DFT results

Ca [Im-3m] / PBE+D3(BJ)+SOC / calculated band gap 0.0 eV; vs experimental value: Ca (Fm-3m): band gap = 0 eV (a metal, no gap)
ordered Zn0.25Cd0.75O [P-43m], uniaxial [001] strain of +2.25% / hybrid DFT (HSE06) / calculated band gap 1.2 eV; vs experimental value: unstrained Zn0.25Cd0.75O (alloy, Fm-3m): optical gap = 2.8 eV